Si2SSe3 (space group Cm, no. 8) was studied in HSE06+D3, where its unit-cell edge length a equals 11.89 Å, its unit-cell edge length b equals 5.766 Å and its unit-cell parameter c equals 5.773 Å.

Within r²SCAN, Cu substituting for Zn in MgZn3S4 (space group P-43m) (1 in 12) is found to have a unit-cell edge length a of 5.446 Å, a ⟨d⟩ from the doped site to its 4 NNs of 2.304 Å and a change in average atomic volume of -0.628 %.

A Pt_{V} center in kagome-staircase V2Ni3O8 (substitution level 1/4) was studied in r²SCAN, where its unit-cell edge length a equals 5.855 Å, its unit-cell edge length b equals 11.43 Å, its unit-cell parameter c equals 8.289 Å, its ⟨d⟩ from the doped site to its 4 NNs equals 1.966 Å and its change in average atomic volume equals 1.237 %.

Within r²SCAN, a Zn_{Pd} center (next to 6 Ag, 4 Pd and 2 Sn) in SnAg2Pd3 (space group P2/m, no. 10) (substitution level 1/12) is found to have a unit-cell edge length a of 4.757 Å, a unit-cell edge length b of 5.911 Å, a unit-cell parameter c of 7.115 Å, a ⟨d⟩ from the doped site to its 12 NNs of 2.851 Å and a change in average atomic volume of -0.113 %.

Within r²SCAN, Ge (space group P4_32_12, no. 96) is found to have a unit-cell edge length a of 5.948 Å and a unit-cell parameter c of 7.101 Å. Experiment gives it a = 5.93, c = 6.98 Å (γ, tP12, metastable, decompressed from β-Ge).

Within r²SCAN, a Mg_{Ti} center in tetragonal perovskite TiBaO3 (25% Mg doping) is found to have a unit-cell edge length a of 4.033 Å, a unit-cell parameter c of 4.032 Å, a ⟨d⟩ from the doped site to its 6 NNs of 2.110 Å and a change in average atomic volume of 1.286 %.

P substituting for B in AlB2-type TiB2 (space group P6/mmm) (1 in 16) was studied in r²SCAN, where its unit-cell edge length a equals 3.067 Å, its unit-cell parameter c equals 3.254 Å, its ⟨d⟩ from the doped site to its 3 NNs equals 1.882 Å and its change in average atomic volume equals 3.486 %.

Ni6SiSb (space group P4/mmm, no. 123) was studied in r²SCAN, where its unit-cell edge length a equals 3.595 Å and its unit-cell parameter c equals 7.110 Å.

Within GGA-PBEsol, a Mn_{V} center in VNb3S6 (space group P6_322, no. 182) (substitution level 1/4) is found to have a unit-cell edge length a of 5.723 Å, a unit-cell parameter c of 12.03 Å, a ⟨d⟩ from the doped site to its 6 NNs of 2.421 Å and a change in average atomic volume of 0.281 %.

A Co_{Ni} center in Ni6Ca2GeC (space group R-3m, no. 166) (substitution level 1/24) was studied in r²SCAN, where its unit-cell edge length a equals 5.285 Å, its unit-cell parameter c equals 17.19 Å, its mean distance between the dopant and the closest atom equals 1.848 Å and its change in average atomic volume equals -0.127 %.

AgSCO3F3 (space group R-3, no. 148) was studied in r2SCAN+D3(BJ), where its unit-cell edge length a equals 5.149 Å, its unit-cell parameter c equals 32.55 Å, its ρ equals 3.426 g/cm3, its mean nearest-neighbor separation equals 1.516 Å and its mean interlayer spacing ⟨d⟩ equals 10.85 Å. Experiment gives AgSCO3F3 (R-3) a = 5.312, c = 32.66 Å (100 K, diffraction).

Within r²SCAN, SnZrHf2O8 (space group P-42m, no. 111) (remark: doubtful: two programs disagree under PBEsol) is found to have a unit-cell edge length a of 5.086 Å.